DFT results

compound & case & functional & cell volume per atom [Å³ per atom] & experiment \\
\hline
hexagonal NiTe & non-spin-polarized & r²SCAN & 18.3 & NiTe (P63/mmc): volume = 18.15 Å³/atom (diffraction) \\